Computed values

Calculations on orthorhombic Ru5Ni3Ag2 (space group Cmmm) with PBE yield a V/N of 13.7 Å^3/atom.
When Ti2O3 (R-3c) is measured, the volume is 10.44 Å³/atom (diffraction). Calculations on Ti2O3 (space group R-3c) with PET-OMAD-S (machine-learned potential) yield a V/N of 10.2 Å^3/atom.
With PET-MAD-S 1.6 (machine-learned potential), we obtain for monoclinic GeSi9C4 (space group Cm) (+1% isotropic strain within the (100) plane) a V/N of 14.2 Å^3/atom.
With rigid-ion Morse (force field), we obtain for trigonal Mg3Zn5O8 (space group P3m1) (-1% isotropic strain within the (11-20) plane) a V/N of 11.7 Å^3/atom.